| Compound | Space group | Case | Theory | Atomic volume [Å^3/atom] | experiment |
|---|---|---|---|---|---|
| Al3Cu | #65 | - | EAM (force field) | 16 | - |
| cotunnite-type barium iodide | - | - | DFT-PBEsol | 40 | volume 42.18 Å³/atom (diffraction) |
| cubic boron arsenide | #216 | (111) plane strained biaxially by +1.2% | DFT-PBE | 14 | unstrained BAs (F-43m): volume 13.63 Å³/atom (diffraction) |
| CdTi | #129 | - | DFT-PBEsol | 18 | volume 18.88 Å³/atom (diffraction) |